Compound  Symmetry  Case  Method  Remark  Result  experiment
RuMoVTa  F-43m  -  GGA-PBEsol  -  volume per atom 14.7 Å^3/atom  -
RuCuCaSi2  I-4m2  -  HSE  -  density of states N(E) averaged over approximately EF ± 0.2 eV 0.438 states/eV per atom  -
FeMn4  I4/m  -  GGA-PBEsol  not the ground state; doubtful  volume per atom 10.3 Å^3/atom  -
Ba2H2AtCl  P4mm  -  PBEsol0  doubtful: it includes the strain energy of another functional's geometry  mixing energy relative to BaHAt and BaHCl in the P4/nmm structure 28.78 meV per atom  -
Zr2NbCo2  Immm  -  rVV10  -  density of states N(E) averaged over approximately EF ± 0.2 eV 0.944 states/eV per atom  -
GeSi7  Cm  -2.4% biaxial strain in the (001) plane  LC-ωPBE  -  volume per atom 19.2 Å^3/atom  -
InLuYO2  I4mm  -  GGA-PBEsol  -  volume per atom 19.5 Å^3/atom  -
Al4CO4  Cmc21  -  HSE06+BSE  -  BSE refractive index at 589 nm 1.918  Al4CO4 (orthorhombic): refractive index = 2.01 (at 589 nm, greatest principal value)
AgSiAs  R3m  lattice fixed to that of AgSiP  r²SCAN  -  mean nearest-neighbour (NN) spacing 2.313 Å; average distance from the As site to its 4 nearest neighbors 2.336 Å  -
SnAlNaTeSe3  P1  under 2 GPa  r²SCAN  without LO-TO splitting  highest optical phonon frequency at Γ 390 cm-1  -
Li2HfI6  R-3  -  r2SCAN+D3(BJ)  -  min. optical phonon freq. at Γ (imag. as negative) 51.68 cm-1  -
ordered W0.5Mo0.5Ru  P4/mmm  -  HSE03  -  density of states N(E) averaged over approximately EF ± 0.2 eV 0.832 states/eV per atom; average Fermi velocity 6.758 10⁵ m/s  -
WTeCl4  P-1  -  rev-vdW-DF2  -  mh* (harmonic average over directions) 1.285 m_e  -
CdPt2Sr2  Immm  -  rev-vdW-DF2  -  ΔHf -0.73 eV per atom  -
CsRbKSb  F-43m  -  LDA (VWN)  doubtful  mh* (harmonic average over directions) 0.703 m_e  -
CSiGe2  Pmm2  -  GAM  -  volume per atom 16.5 Å^3/atom  -
AlZn7  Fm-3m  -  GGA-PBEsol  -  bulk modulus B0 87 GPa  -
full-Heusler SnPd2Sc  -  uniaxial [001] strain of +3%  HSE03  -  theoretical band gap 0.00 eV  unstrained SnPd2Sc (Fm-3m): band gap = 0 eV (a metal, no gap)
CuMoTi2  Fm-3m  -  r²SCAN  -  λep 0.337; electron mean free path at 300 K 5.583 nm  -
ordered In0.5Al0.5P  P3m1  under 2 GPa  WC  -  theoretical lowest direct bandgap 1.592 eV  In0.5Al0.5P (alloy, F-43m): smallest direct gap = 2.69 eV (film, 5 K)
Pt2Co5Mn  I4/mmm  -  optB86b-vdW  -  density of states N(E) averaged over approximately EF ± 0.4 eV 1.310 states/eV per atom; spin polarization near the Fermi level -28.77 %; maximum spin magnetic moment on a single atom 2.880 μ_B  -
germania  Ibam  under 6 GPa  r2SCAN+D3(BJ)  without LO-TO splitting  highest optical phonon frequency at Γ 834 cm-1  GeO2 (rutile, P42/mnm) at ambient pressure: highest zone-centre phonon = 870 cm⁻¹ (single crystal, B2g, Raman)
GaAl4NAs4  I-4  -  GGA-PBEsol  -  bulk modulus B0 88 GPa  -
Bi2STeCl2  P3m1  uniaxial [0001] strain of +2%, laterally clamped  HSE06+D3  -  theoretical lowest direct bandgap 1.692 eV  -
BiSbOS2  P4/nmm  -3% biaxial strain in the (001) plane  SevenNet-l3i5+D3(BJ) (machine-learned potential)  -  min. optical phonon freq. at Γ (imag. as negative) 30.85 cm-1  -
In3PAsSb  P3m1  -  PET-OMAD-S (machine-learned potential)  without LO-TO splitting  highest optical phonon frequency at Γ 301 cm-1  -
GaAlSrPo4  I222  -  r2SCAN+rVV10  -  theoretical lowest direct bandgap 0.870 eV  -
ScYO2S  P4mm  -  SevenNet-l3i5+D3(BJ) (machine-learned potential)  -  elastic modulus C44 12.96 GPa; Poisson's ratio νH in the Hill approximation 0.357  -
SnBaK2I6  R3  -  mTASK  doubtful  mh* (harmonic average over directions) 1.487 m_e  -
barium orthoplumbate  Pbam  -  HSE  -  theoretical band gap 2.64 eV  Ba2PbO4 (I4/mmm): optical gap = 1.45 eV (from a Tauc plot, at an unstated temperature, by diffuse reflectance, on a powder)
germanium ditelluride  Fdd2  under biaxial strain of -1.5% in the (001) plane  DD-r2SCANH  -  theoretical band gap 1.41 eV  GeTe2 (phase not stated): optical gap = 0.84 eV (film, annealed at 60 °C, partly crystallised, Tauc plot)
TiCu2  P6/mmm  -  GGA-PBEsol  -  Debye temperature from elastic wave velocities 417.9 K  -